Calculated properties

## gas-phase electron-impact dissociative ionization e + PO(OH)2 → PO(OH)⁺ + OH + 2e
CCSD(T)//ωB97X-D3(BJ) results
remark: not checked against measurements
thermochemical threshold energy at 0 K: 13.31 eV

## formation of [Co(CH5N)(H2O)5]²⁺ from [Co(H2O)6]²⁺ and CH5N in aqueous solution with release of H2O, ligand, in any protonation state: methylamine
r2SCAN-D4/SMD//B3LYP-D4 with 12 explicit outer waters results
remark: the same calculation in ωB97M-V/SMD missed its lab check; the method's mean absolute error on like measurements is 1.9 log units
log10 of the binding constant at 25 °C: 3.9

## half-monolayer (2×1) phase of O in triply coordinated sites on Mo(110), S atom (in SH; bonded to H, and to 3 Mo of the surface) of reacted H2S (split into SH (on Mo) and H (on Mo)), adsorption density 0.89 nm⁻²
r2SCAN ΔSCF on r2SCAN+rVV10 geometries results
remark: other products may be lower
core-level S 2p3/2 binding energy (from the Fermi level, calibrated to one measured line): 162.10 eV

## gas-phase electron-impact dissociative ionization e + SiH(SiH3)2 → SiH3SiH⁺ + SiH3 + 2e
B2GP-PLYP-D3(BJ)//ωB97X-D3(BJ) results
remark: not checked against measurements
thermochemical threshold energy at 0 K: 10.74 eV

## Hf(MeCp)2Me(OMe) adsorbed on amorphous HfO2 with 6.7 OH per nm², molecular adsorption, coverage 0.42 nm⁻²
r2SCAN+rVV10 results
remark: one small patch, and a learned potential made the glass
deformation energy of the surface: 0.08 eV
deformation energy of the adsorbate: 0.12 eV
interaction energy of the deformed adsorbate and surface: -1.71 eV
nonlocal dispersion term of the adsorption energy: -0.85 eV

## borosilicate glass with an atomic ratio B:Si = 4:15 (modeled as Si30B8O72), reaction B-O + HF → B-F + H-O of one molecule with one B-O bond, single site picked for low TS energy, d(B–O) = 1.37 Å, attacked B coordination 3 O, leaving O coordination 1 B + 1 Si, ∠B–O–Si = 125°
PBE0-D3(BJ) on r2SCAN+rVV10 geometries results
remark: the same calculation in r2SCAN+rVV10 missed its lab check on reaction energies; the glass is a bond-switching model; the attacked bond doesn't fully break
reaction energy (from the free gas and the empty glass, negative if favourable): -0.35 eV

## dissociative electron ionisation of isolated As(O)H2 to As(O)H⁺ + H + 2e⁻ (cation rearranged)
ωB97M-V//ωB97X-D3(BJ) results
remark: not checked against measurements
thermochemical threshold energy at 0 K: 9.68 eV

## Pca2₁ HfO2 with 6.25% Ce on the cation sites, (111) thin film, in-plane biaxial strain -3%, one Hf30Ce2O64 quasirandom supercell, homogeneous ferroelectric switching with the path passing through the tetragonal polymorph
DFT (r2SCAN) results
remark: the same calculation in r2SCAN+rVV10 missed its lab check; real films switch at far lower fields
intrinsic coercive field from the path's steepest slope (forward): 12.1 MV/cm
intrinsic coercive field from the path's steepest slope (backward): 9.0 MV/cm

## CO on the bare tungsten (110) surface, molecular adsorption, coverage 0.88 nm⁻²
r2SCAN+rVV10 results
deformation energy of the surface: 0.17 eV
deformation energy of the adsorbate: 0.78 eV
interaction energy of the deformed adsorbate and surface: -3.26 eV
nonlocal dispersion term of the adsorption energy: -0.19 eV
zero-point energy change on adsorption: 0.05 eV
highest harmonic wavenumber of the adsorbate: 1425 cm-1

## SiCl(CH3)3* on Cu(111)
r2SCAN+rVV10//rev-vdW-DF2 results
remark: the same calculation in rev-vdW-DF2 missed its lab check
adsorption energy (negative if bound): -0.59 eV
formation energy (against CH4(g), SiH4(g), HCl(g) and H2(g)): -0.93 eV

## amorphous Al2O3 with 7.2 OH per nm², reaction [C6H6N]* + Mo(C6H6)2 → [C6H6N]Mo(C6H6)* + C6H6 at a full inhibitor layer of aniline (bound by aniline + OH* → C6H6N* + H2O; 4.5 per nm²), less one molecule per cell,, 1.11 nm² cell, gas at 10 Pa
transition-state theory on optB88-vdW//r2SCAN+rVV10 results
remark: not checked against measurements; a structure isn't fully relaxed; from a constrained structure, not a true saddle; one patch of a glass that a learned potential made; the slab has a lower form; the true top may be higher; with estimated vibrations
log10 of the net rate per site in s⁻¹, ignoring competing reactions (150 °C): -18.2
log10 of the net rate per site in s⁻¹, ignoring competing reactions (250 °C): -14.5
log10 of the net rate per site in s⁻¹, ignoring competing reactions (350 °C): -12.0

## wurtzite Ga0.75Sc0.25N with charge-compensating vacancies on 2.08% of cation sites and 2.08% of N sites, zero external stress, random alloy modelled by one Ga35Sc12N47 SQS
hybrid DFT (HSE06) results
remark: not checked against measurements
static permittivity perpendicular to c (at fixed strain): 10.07
static permittivity along c (at fixed strain): 12.14

## interstitial H in amorphous In-Ga-Zn oxide (In:Ga:Zn = 2:3:1)
HISS results
remark: a learned potential made the glass; not checked against measurements; in r2SCAN it would probably ionise first at some sites
standard deviation over sites of the lowest single-hop barrier (charge -1, H moves among the metals): 0.40 eV

## OH⁻ formation from Mg(OH)2 by gas-phase DEA with loss of neutral Mg(OH)
PBE0-D3(BJ)//ωB97X-D3(BJ) results
remark: not checked against measurements
thermochemical threshold energy at 0 K: 2.83 eV

## bare NiSi(010), in the setting Pnma, whose b is the shortest axis, surface Si atom (bonded to 4 Ni and Si, and to Si of the adsorbate; 0.1 Å above the adsorbate-free surface's top heavy atom) beside reacted trisilylamine (split into H7NSi3 (on Ni and Si), H (on Si) and H (on Ni)), coverage 0.89 per nm²
PBEsol ΔSCF on r2SCAN+rVV10 geometries results
remark: its lab check passed, but had no case like this; the thin slab distorts; the surface is metastable, as it has a lower form; other products may be lower
core-level Si 2p3/2 binding energy (from the Fermi level, calibrated to one measured line): 99.32 eV
core-level Si 2p3/2 binding-energy shift (relative to the substrate's own line): -0.44 eV

## bare GaN(10-10), C atom (bonded to 3 H and C) of intact adsorbed EtOH, coverage 1.01 per nm²
r2SCAN+rVV10 results
remark: at best metastable, as a reacted form is lower
bond length C-H: 1.09 Å
bond length C-C: 1.51 Å
height above the adsorbate-free surface's top heavy atom: 3.1 Å

## amorphous Si3N4 with 4.3 NH2 and 4.3 NH per nm², reaction N-H* + Hf(OtBu)4 → N-Hf(OtBu)3* + tBuOH (Hf(OtBu)4 = tetrakis(tert-butoxo)hafnium), 2.33 nm² cell
r2SCAN+rVV10 results
remark: one patch of a glass that a learned potential made; the slab has a lower form
H-O distance at the transition state (a bond that the reaction forms): 1.25 Å
Hf-N distance at the transition state (a bond that the reaction forms): 2.27 Å
N-H distance at the transition state (a bond that the reaction breaks): 1.28 Å
Hf-O distance at the transition state (a bond that the reaction breaks): 2.29 Å
lower bound on the transition state's imaginary frequency: 944 cm-1
zero-point correction to the transition-state energy (relative to the separated reactants): 0.01 eV

## Pd2Al3 in P-3m1, off-center Cl_Pd
RPBE results
remark: not checked against measurements
formation energy relative to that of Cl's most stable site (extreme Pd-rich limit, where a native defect costs no energy): 0.08 eV
formation energy relative to that of Cl's most stable site (extreme Al-rich limit, where a native defect costs no energy): 0.00 eV
formation energy relative to that of Cl's most stable site (chemical potentials midway between their two extremes): 0.00 eV

## rhodium metal (Rh) in Fm-3m, isolated 0.88 nm thick (111) slab, 4-layer slab at 300 K, current in the [1-21] direction
DFT (r2SCAN) results
remark: not checked against measurements; its moments are unsure
ballistic conductance per width: 20.8 G₀/nm
ballistic conductance per cross-sectional area: 1.83 ×10¹⁵ S/m²
ratio to the bulk's ballistic conductance per area: 0.794
ratio to the bulk's conductivity (at the same constant relaxation time): 0.704

## LaPdSn in Pnma, axes b < a < c
DFT (r2SCAN) results
lattice constant a: 7.711 Å
lattice constant b: 4.780 Å
lattice constant c: 8.002 Å
measured: a = 7.638, b = 4.735, c = 7.994 Å (single crystal, single-crystal X-ray diffraction, on the paper's own axes)

## 4H-silicon carbide, O on the C site (O_C), 4H polytype, hexagonal C site, charge state +1, 1 unpaired electron, free-carrier scattering neglected, defect concentration 1×10²⁰ cm⁻³, T = 300 K, RTA
r2SCAN + T-matrix and Boltzmann transport results
remark: this method missed its lab check on dopants that give free carriers; the defect's scattering is probably a little low; leaves out scattering by the defect's spin or reorientation
phonon frequency (below which 50% of the heat is carried): 2.7 THz
phonon mean free path (below which 50% of the heat is carried): 1300 nm

## gas-phase reaction ZnH(NEt2) → Zn + HNEt2
ωB97M(2)//PBE0-D3(BJ) results
remark: not checked against measurements
reaction enthalpy at 298 K: 10.1 kJ/mol

## gold (Au) in Fm-3m, (111)-oriented surface, 16.7 Å thick slab, relaxed (1×1) surface, cleaved between atomic layers 2.38 Å apart, Au atom 2.40 Å below the topmost atom
DFT (r2SCAN) results
outward displacement from the bulk site: -0.02 Å
lateral displacement from the bulk site: 0.00 Å
Bader charge: 0.02 e
shortest Au-Au distance: 2.904 Å

## Langmuir–Hinshelwood step MoF* + H* → Mo* + HF* on Si-terminated Mo3Si(110)
r2SCAN+rVV10//rev-vdW-DF2 results
remark: this method puts whole depositions too far uphill
reaction energy (each species adsorbed separately): 1.58 eV

## the gas-phase dissociative ionization e⁻ + Cu(dmap)2 → Cu(dmap)⁺ + dmap + 2 e⁻, dmap: 1-dimethylamino-2-propoxo
PBE0-D3(BJ)//ωB97X-D3(BJ) results
remark: not checked against measurements
thermochemical threshold energy at 0 K: 10.46 eV

## reorganized amorphous SiO2 surface with fluorine after HF adsorption to a coverage of 5.5 nm⁻², simulation cell with a 1.45 nm² cross-section parallel to the surface
r2SCAN+rVV10 results
remark: a rebuilt layer, which a real surface needn't reach; from a provisional projection; one patch of a glass that a learned potential made
mean ICOHP of the intact back bonds to Si before the modification (surface O bonded to 1 H of the added atoms): -9.03 eV
mean ICOHP of the intact back bonds to Si after the modification (surface O bonded to 1 H of the added atoms): -9.76 eV

## the reaction CoCl2* + SiH3* → CoCl* + SiH3Cl* on Si-terminated CoSi2(111)
r2SCAN+rVV10//rev-vdW-DF2 results
remark: this method puts whole depositions too far uphill
reaction energy (each species adsorbed separately): 0.96 eV

## adsorbate-free Ru(0001), N atom (bonded to 2 C, and to Ru of the surface) of intact adsorbed imidazole, adsorption density 0.99 nm⁻²
r2SCAN+rVV10 results
shortest bond length N-C: 1.37 Å
longest bond length N-C: 1.42 Å
bond length N-Ru (to the surface): 2.14 Å
height above the adsorbate-free surface's top heavy atom: 2.2 Å

## gas-phase reaction SiMe3(NHSiMe3) + NH3 → SiMe2(NH2)(NHSiMe3) + CH4
transition-state theory on CCSD(T)//PBE0-D3(BJ) results
remark: not checked against measurements; the barrier from the reactants' complex may be much higher
log10 of the rate per molecule in s⁻¹ under 100 Pa of the co-reactant (200 °C): -21.1
log10 of the rate per molecule in s⁻¹ under 100 Pa of the co-reactant (300 °C): -17.1
log10 of the rate per molecule in s⁻¹ under 100 Pa of the co-reactant (400 °C): -14.2

## wz-AlN with a cation-site B concentration of 16.7%, zero external stress, random alloy modelled by one Al40B8N48 SQS
r2SCAN+rVV10 results
density: 3.329 g/cm³
effective polar phonon frequency (perpendicular to c): 660 cm-1
effective polar phonon frequency (along c): 616 cm-1

## polar Pca2_1 Hf0.5Zr0.5O2(001) slab between the (110) faces of two tungsten electrodes shorted together, t = 8 cation layers, ordered alloy, ε_xx = ε_yy = +2%, bcc W strained to film, monodomain, abrupt interfaces, P = 0 for cubic fluorite
RPBE on r2SCAN+rVV10 geometries results
remark: the same calculation in HSE06 missed its lab check
electron barrier (interface that the polarization points away from): 1.34 eV
electron barrier (interface that the polarization points toward): 1.66 eV
hole barrier (interface that the polarization points away from): 2.76 eV
hole barrier (interface that the polarization points toward): 2.44 eV

## aqueous half-reaction [Fe(NH3)4(H2O)2]³⁺ + e⁻ ⇌ [Fe(NH3)4(H2O)2]²⁺
PBE0-D3(BJ)/SMD//B3LYP-D4 with no outer waters and a literature proton hydration energy results
remark: the same calculation in ωB97M-V/SMD missed its lab check; the method's mean absolute error on like measurements is 0.38 V; a species may have a lower form
standard reduction potential vs SHE: 1.11 V